First-principles data

| Crystal | Space group | Theory | Theoretical Eg [eV] | measured |
|---|---|---|---|---|
| CsYSnS4 | P-1 | HSEsol | 2.52 | - |
| NiAs-type FeN | P63/mmc | HSE06 | 0.00 | - |
| BeSi2CN2 | I-4m2 | TASK | 3.04 | - |
| Ba2SbO4 | I4/mmm | PBEsol | 0.00 | - |
| Th5As4Se | I4/m | PBEsol | 0.00 | - |
| CdZnSn2GeTe5 | R3m | r2SCANh | 1.16 | - |
| MoO3 | P-62m | HSE06 | 3.15 | MoO3 (Pnma): band gap 2.9 eV (direct) |
| Ta4C3 | R3m | r2SCAN | 0.00 | - |
| Sc3GaZr3O12 | R3 | HSE06 | 5.28 | - |
| Ga3GeSbAs2 | Imm2 | HSE06 | 0.65 | - |
| ordered W0.5Mo0.5S2 | Pmma | TASK | 1.19 | W0.5Mo0.5S2 (alloy, P63/mmc): band gap 1.4 eV (photoluminescence at ambient conditions) |
| RbMoSbO6 | P4_1 | r2SCAN | 2.79 | - |
| InRhS3 | I4_1/amd | r2SCAN | 0.89 | - |
| La2BeB2O7 | P-42_1m | HSE06 | 6.55 | - |
| Si2ON2 | Pbcn | r2SCAN | 5.71 | - |
| Hf2TiS6 | C2/m | rev-vdW-DF2 | 0.39 | - |